r²SCAN predicts that a two-dimensional crystal of Hf2 S4 Se3 Te1 Ti2 (+0.75% uniaxial strain along the shortest lattice vector) has a lattice constant a of 7.317 Å, a lattice constant b of 12.55 Å, a mean distance to the nearest neighbour of 2.511 Å, a height between the outermost atoms of 3.387 Å, a shortest distance from Ti to its first shell of neighbours of 2.427 Å and a longest distance from Ti to its first shell of neighbours of 2.780 Å.
GGA-PBEsol predicts that Fe1 Ni1 Pt2 in P4/mmm (+3% biaxial strain parallel to (110)) has a lattice constant a of 3.832 Å, a lattice constant c of 3.741 Å, a density of 15.27 g/cm³, a mean distance to the nearest neighbour of 2.643 Å, a shortest distance from Pt to its first shell of neighbours of 2.643 Å and a longest distance from Pt to its first shell of neighbours of 2.775 Å. Experimentally, unstrained Fe1 Ni1 Pt2 (ferronickelplatinum, P4/mmm) has a = 3.871, c = 3.635 Å and a density of 15.39 g/cm³ (calculated from X-ray cell).
GGA-PBE predicts that Co1 Ga5 Ti1 in P4/mmm has a lattice constant a of 4.079 Å, a lattice constant c of 6.504 Å, a density of 6.989 g/cm³, a mean distance to the nearest neighbour of 2.538 Å, a shortest distance from Ga to its first shell of neighbours of 2.430 Å and a longest distance from Ga to its first shell of neighbours of 2.884 Å.
GGA-PBEsol gives Co1 F6 K2 Ni1 in P4/mmm (remark: doubtful: a missing or small moment may come from starting with too little spin, or none) a lattice constant a of 3.914 Å, a lattice constant c of 7.988 Å, a density of 4.203 g/cm³ and a mean distance to the nearest neighbour of 2.108 Å.
GGA-PBE gives In1 Y1 Zn1 in Imma (uniaxial strain ∥ [010]: -1.5%) a lattice constant a of 5.609 Å, a lattice constant b of 5.873 Å, a lattice constant c of 8.089 Å, a density of 6.709 g/cm³, a mean distance to the nearest neighbour of 2.996 Å and a shortest distance from In to its first shell of neighbours of 2.865 Å.
GGA-PBEsol predicts that Ge1 Si1 Sn2 in P3m1 has a lattice constant a of 4.262 Å, a lattice constant c of 14.06 Å, a density of 5.078 g/cm³ and a mean distance to the nearest neighbour of 2.573 Å.
r²SCAN predicts that C1 N2 Ta6 in C2/m (-2.4% biaxial strain parallel to (001)) has a lattice constant a of 10.88 Å, a lattice constant b of 3.026 Å, a lattice constant c of 7.428 Å, a density of 15.69 g/cm³, a mean distance to the nearest neighbour of 2.165 Å and a shortest distance from Ta to its first shell of neighbours of 2.163 Å.
r²SCAN+D3(BJ) gives B5 Ga1 N3 P3 in P3m1 (at a pressure of 1.5 GPa) a lattice constant a of 2.769 Å, a lattice constant c of 17.38 Å, a density of 3.722 g/cm³, a mean distance to the nearest neighbour of 1.735 Å, a shortest distance from B to its first shell of neighbours of 1.547 Å and a longest distance from B to its first shell of neighbours of 1.895 Å.
r²SCAN predicts that As2 Ga1 In2 Sb1 in Cm (+1.6% biaxial strain parallel to (100)) has a lattice constant a of 14.27 Å, a lattice constant b of 4.381 Å, a lattice constant c of 6.215 Å, a density of 5.410 g/cm³, a mean distance to the nearest neighbour of 2.581 Å and a shortest distance from As to its first shell of neighbours of 2.467 Å.
PBE+D3(BJ) gives Mo3 S8 Sn1 in Pmm2 a lattice constant a of 3.225 Å, a lattice constant b of 11.90 Å, a lattice constant c of 5.794 Å, a density of 4.952 g/cm³, a mean distance to the nearest neighbour of 2.425 Å and a shortest distance from Mo to its first shell of neighbours of 2.402 Å.
r²SCAN predicts that P1 V1 Zr1 in Pnma has a lattice constant a of 6.608 Å, a lattice constant b of 3.516 Å, a lattice constant c of 7.896 Å, a density of 6.269 g/cm³, a mean distance to the nearest neighbour of 2.518 Å and a shortest distance from V to its first shell of neighbours of 2.442 Å. In experiments on it, a = 6.602, b = 3.538, c = 7.908 Å (diffraction, on the paper's own axes).
rev-vdW-DF2 gives Ge1 Mg1 O2 in P4mm (at a pressure of 1.5 GPa) a lattice constant a of 3.814 Å, a lattice constant c of 11.22 Å, a density of 3.934 g/cm³, a mean distance to the nearest neighbour of 2.025 Å, a shortest distance from O to its first shell of neighbours of 1.932 Å and a longest distance from O to its first shell of neighbours of 2.155 Å.
GGA-PBEsol gives Al1 Cu6 Ga1 in Pmm2 (at a pressure of 15 GPa) a lattice constant a of 4.076 Å, a lattice constant b of 5.012 Å, a lattice constant c of 4.335 Å, a density of 8.962 g/cm³, a mean distance to the nearest neighbour of 2.493 Å and a shortest distance from Cu to its first shell of neighbours of 2.491 Å.
GGA-PBEsol gives Al2 As1 Sb1 in Pmn2_1 (uniaxial strain ∥ [010]: -3%) a lattice constant a of 4.195 Å, a lattice constant b of 8.147 Å, a lattice constant c of 5.982 Å, a density of 4.072 g/cm³, a mean distance to the nearest neighbour of 2.495 Å and a shortest distance from Sb to its first shell of neighbours of 2.633 Å.
GGA-PBEsol gives Ge1 Sn1 V6 in P-6m2 a lattice constant a of 5.448 Å, a lattice constant c of 4.399 Å, a density of 7.300 g/cm³ and a mean distance to the nearest neighbour of 2.591 Å.
GGA-PBE gives HfGeZr2O8 in P1 (-1.5% uniaxial strain along [100]) a lattice constant a of 4.998 Å, a lattice constant b of 5.128 Å, a lattice constant c of 5.422 Å, a density of 6.777 g/cm³, a mean distance to the nearest neighbour of 1.961 Å and a shortest distance from Ge to its first shell of neighbours of 1.825 Å.
GGA-PBE gives Ca1 O6 Ru2 Sr1 in I-42m (+1.2% biaxial strain parallel to (001)) a lattice constant a of 5.555 Å, a lattice constant c of 7.926 Å, a density of 5.782 g/cm³, a mean distance to the nearest neighbour of 2.098 Å, a shortest distance from Sr to its first shell of neighbours of 2.568 Å and a longest distance from Sr to its first shell of neighbours of 2.777 Å.
GGA-PBE predicts that Mg2SnGeO6 in R3 (-1% uniaxial strain along [11-20]) has a lattice constant a of 5.178 Å, a lattice constant c of 14.06 Å, a density of 5.161 g/cm³, a mean distance to the nearest neighbour of 1.972 Å, a shortest distance from Ge to its first shell of neighbours of 1.895 Å and a longest distance from Ge to its first shell of neighbours of 2.003 Å.
PBE+D3(BJ) predicts that Mo2 S1 Se3 in P3m1 (uniaxial strain ∥ [0001]: +2.4%) has a lattice constant a of 3.239 Å, a lattice constant c of 25.69 Å, a density of 6.559 g/cm³, a mean distance to the nearest neighbour of 2.487 Å, a shortest distance from Se to its first shell of neighbours of 2.520 Å and a longest distance from Se to its first shell of neighbours of 2.530 Å.
GGA-PBE gives gold in Fm-3m a lattice constant a of 4.156 Å, a density of 18.23 g/cm³, a mean distance to the nearest neighbour of 2.939 Å and a shortest distance from Au to another atom of 2.939 Å. In experiments on it, a = 4.08 Å (fcc) and the density is 19.2 g/cm³ (approximate).
PBE+U gives Co8 Gd1 P8 Pr3 in P4/mmm a lattice constant a of 3.850 Å and a lattice constant c of 20.44 Å.
GGA-PBE gives Hf2TiNiSi4 in Pm a lattice constant a of 5.095 Å, a lattice constant b of 3.789 Å, a lattice constant c of 6.493 Å, a density of 7.752 g/cm³, a mean distance to the nearest neighbour of 2.477 Å and a β of the conventional cell of 100.3 °.
r²SCAN gives Ti2NbVN4 in C2/m a lattice constant a of 10.03 Å, a lattice constant b of 3.006 Å, a lattice constant c of 5.208 Å, a density of 6.352 g/cm³, a mean distance to the nearest neighbour of 2.071 Å and a β of the conventional cell of 100.0 °.
GGA-PBE gives galena (lead sulphide) in Fm-3m a lattice constant a of 6.007 Å, a density of 7.331 g/cm³ and a mean distance to the nearest neighbour of 3.004 Å. In experiments on PbS (Fm-3m), a = 5.91 Å (cubic) and the density is 7.57 g/cm³ (galena, 295.55 K, natural galena).